Calculated properties

| Formula | Symmetry | Case | Theory | Result | expt. |
|---|---|---|---|---|---|
| monoclinic Ge2Na2S6Zn | Cc, No. 9 | on the r2SCAN structure | G₀W₀@r²SCAN | calculated bandgap energy 4.18 eV | band gap 3.25 eV |
| monoclinic Ga2O4Sr | P21/c, No. 14 | - | HSE06 | enthalpy of formation -2.33 eV per atom | - |
| magnetite (Fe3O4) | - | - | PBEsol, Reuss's bound at 300 K, on the crystal relaxed again in that | bulk modulus B 176 GPa | bulk modulus 198 GPa (spinel, 300 K, powder XRD equation of state) |
| gamma-AgI | - | - | HSE06+D3 | enthalpy of formation -0.27 eV per atom | formation enthalpy -14.91 kcal/mol (zinc blende (γ)) |
| NdPt2 | Fd-3m | - | LDA | enthalpy of formation -1.06 eV per atom | formation enthalpy -293.8 kJ/mol, or -1.015 eV/atom (powder, direct synthesis calorimetry) |
| bcc Cr | - | - | vdW-DF-cx | V/N 11.3 Å3/atom | volume 11.99 Å³/atom (diffraction) |
| CuAl2-type FeGe2 | - | - | PET-OMat (a learned potential that was trained on PBE), at its own relaxed structure and not DFT's | V/N 14.6 Å3/atom | - |
| wadeite-type K2O9Si4 | - | - | PET-OMATPES (a learned potential that was trained on r²SCAN), at its own relaxed structure and not DFT's | enthalpy of formation -2.86 eV per atom | K2O9Si4 (β): formation enthalpy -4330.4 kJ/mol (298 K) |
| scheelite F4GdLi | - | - | BLYP | V/N 13.1 Å3/atom | - |
| cubic Fe4LaSb12 | Im-3, No. 204 | - | RPBE | isotropic shear modulus 54.4 GPa; orientation-averaged Young's modulus 133 GPa; isotropic transverse contraction ratio 0.223; single-crystal elastic constant C11 178 GPa; single-crystal elastic constant C12 31.3 GPa; single-crystal elastic constant C13 31.3 GPa | shear modulus 57 GPa (skutterudite, 298 K, 99% dense), Young's modulus 141 GPa (skutterudite, 298 K, 99% dense), Poisson's ratio 0.23 (skutterudite, 298 K, 99% dense) |
| orthorhombic Zn4Si2O7(OH)2·H2O | Imm2, No. 44 | - | PBE+D3 | calculated bandgap energy 3.25 eV | - |
| orthorhombic NiS5Ta2 | Cmcm, No. 63 | - | PBE0 | enthalpy of formation -1.07 eV per atom | - |
| D03 Fe3Si | - | - | optB88-vdW | enthalpy of formation -0.26 eV per atom | formation enthalpy -103.2 kJ/mol, or -0.2674 eV/atom (298 K, calorimetry by Sommer) |
| zinc blende BrCu | - | - | r²SCAN0 | NAC-corrected ω_max at Γ 164 cm^-1; LO phonon frequency at Γ 164 cm^-1 | zone-centre LO phonon 161 cm⁻¹ (zincblende) |
| double perovskite Cl6Cs2FeNa | Fm-3m, No. 225 | on the r2SCAN+U+rVV10 structure | HISS | calculated lowest direct bandgap 3.89 eV | band gap 2.48 eV (cubic ordered double perovskite, single crystal, 90 K, optical absorption) |
| cubic BrNaO3 | P213, No. 198 | - | r²SCAN+rVV10 | speed of sound for longitudinal waves 4.30 km s⁻¹; transverse sound speed c_T 2.42 km s⁻¹; θ_D 329 K | longitudinal speed of sound 3.954 km/s (cubic, single crystal, 298 K, Hill average of single-crystal constants, adiabatic, ultrasonic pulse), transverse speed of sound 2.236 km/s (cubic, single crystal, 300 K, Hill average of single-crystal constants, adiabatic, ultrasonic pulse), Debye temperature 247 K |